Calculated properties

CaZn2Sb2 (P-3m1) by PET-OMAD-S (machine-learned potential) -> cell volume per atom 25 A^3/atom; vs lab value: volume = 25.50 Å³/atom (diffraction)
BaSr$_{2}$Ti$_{3}$O$_{9}$ (#164) by PBE -> cell volume per atom 13 A^3/atom
CsBaInP$_{2}$ (#115) by PET-OMAD-S (machine-learned potential) -> cell volume per atom 40 A^3/atom
rock-salt SnSb (Fm-3m) by LDA -> cell volume per atom 28 A^3/atom; vs lab value: volume = 28.79 Å³/atom (diffraction)